DFT results

Ca2Si (Fm-3m), +4.5% uniaxial strain along [001], other dimensions held by rMGGAC => calculated VBM–CBM gap 0.72 eV [experiment: unstrained Ca2Si (Pnma): band gap 0.9 eV (298 K, from conductivity slope or optical absorption edge, not stated which)]
BeMgSn2As4 (I-42m) by HSE06 hybrid DFT => calculated VBM–CBM gap 0.84 eV
La2AlInO6 (P21/c) by HSE06 hybrid DFT => calculated VBM–CBM gap 5.73 eV
SrCa2Te3 (P-3m1) by DSH => calculated VBM–CBM gap 2.70 eV
tetragonal ZrV2N3 (No. 129), lattice fixed to that of ZrTi2N3 by HSE06 hybrid DFT => calculated VBM–CBM gap 0.00 eV
Zr2Rh2AsP (P-4m2) by MS2 => calculated VBM–CBM gap 1.37 eV
CrB-type YGe (No. 63) by MS-B86bl => calculated VBM–CBM gap 0.00 eV [experiment: band gap 0 eV (metallic, no gap)]
Mg2LaZn2 (I4/mmm) by vdW-DF2 => calculated VBM–CBM gap 0.00 eV
monoclinic AgTe2S (No. 8) by HSE06 hybrid DFT => calculated VBM–CBM gap 0.00 eV
orthorhombic silver aluminate by DFT-LDA => calculated VBM–CBM gap 0.77 eV [experiment: optical gap 2.8 eV (give or take 0.1, at an unstated temperature, by diffuse reflectance, on a powder)]
monoclinic YIn2BiSeS3 (No. 6) by M11 (remark: doubtful: the cells may differ in a second way, such as a distortion that only some of them made, so their differences needn't come from the stated change) => calculated VBM–CBM gap 5.72 eV
Cu2InAlSeS3 (P1) by HISS => calculated VBM–CBM gap 2.57 eV